{"compound": "Mn₂NiF₆", "space_group": "P2, no. 3", "method": "r2SCAN+U", "calculated band gap [eV]": 3.56}
{"compound": "Pt₂SeBr₂", "space_group": "Immm, no. 71", "method": "HSE06", "calculated band gap [eV]": 1.92}
{"compound": "LuLiS₂", "space_group": "R-3m, no. 166", "method": "DD-RSH-CAM with spin-orbit coupling", "calculated band gap [eV]": 3.45}
{"compound": "Y(OH)F2·H2O", "space_group": "P21/c", "method": "DD-r2SCANH with spin-orbit coupling", "calculated band gap [eV]": 10.05}
{"compound": "PdK₃H₅", "space_group": "P4/mbm, no. 127", "method": "r2SCAN", "calculated band gap [eV]": 3.33}
{"compound": "ZnRh₂V", "space_group": "Fm-3m, no. 225", "method": "PBE", "calculated band gap [eV]": 0.00}
{"compound": "LiSbSiO₄", "space_group": "P1, no. 1", "method": "r2SCAN+U", "calculated band gap [eV]": 4.01}
{"compound": "Ti₂CaO₅", "space_group": "C2/m, no. 12", "method": "PBEsol", "calculated band gap [eV]": 2.58}
{"compound": "InRbSiSe₄", "space_group": "I-4, no. 82", "method": "HSE06", "calculated band gap [eV]": 2.89}
{"compound": "Tl2AgSbSe4", "space_group": "I-42m", "method": "HSE06", "calculated band gap [eV]": 1.02}
{"compound": "RbCsO", "space_group": "Pnma, no. 62", "method": "HSE06", "calculated band gap [eV]": 1.89}
{"compound": "CdSb₂O₆", "space_group": "P-31m, no. 162", "measured": "optical gap 3.48 eV (at an unstated temperature, from a diffuse-reflectance Tauc plot, on a powder)", "method": "HSE06", "calculated band gap [eV]": 3.56}
{"compound": "FeMn₄Ge₃", "space_group": "P-31m, no. 162", "method": "PBE", "calculated band gap [eV]": 0.00}
{"compound": "LiBa2Ag3S4", "space_group": "P-4m2", "method": "r2SCAN+rVV10", "calculated band gap [eV]": 1.72}
{"compound": "MnLi₂Se₂", "space_group": "Fdd2, no. 43", "method": "r2SCAN+rVV10", "calculated band gap [eV]": 2.73}
{"compound": "SnNi₉", "space_group": "Cmmm, no. 65", "method": "r2SCAN", "calculated band gap [eV]": 0.00}
{"compound": "CaMgO2", "space_group": "R-3m", "method": "HSE06", "calculated band gap [eV]": 6.12}
{"compound": "Li2GeF6", "space_group": "P-31m", "method": "HSE06", "calculated band gap [eV]": 9.02}
{"compound": "LiScHfO4", "space_group": "I-4m2", "method": "DD-r2SCANH with spin-orbit coupling", "calculated band gap [eV]": 6.72}
{"compound": "MoNaS₂", "space_group": "P-1, no. 2", "method": "HSE06", "calculated band gap [eV]": 1.49}
{"compound": "Tl2BiSbTe4", "space_group": "R-3m", "method": "HSE06", "calculated band gap [eV]": 0.52}
{"compound": "AgNS₂O₄F₂", "space_group": "C2, no. 5", "method": "HSE06", "calculated band gap [eV]": 5.39}
{"compound": "Bi2Si2O7", "space_group": "C2/m", "method": "HSE06", "calculated band gap [eV]": 3.48}
{"compound": "PdTa₃Se", "space_group": "P4/nmm, no. 129", "method": "PBE", "calculated band gap [eV]": 0.00}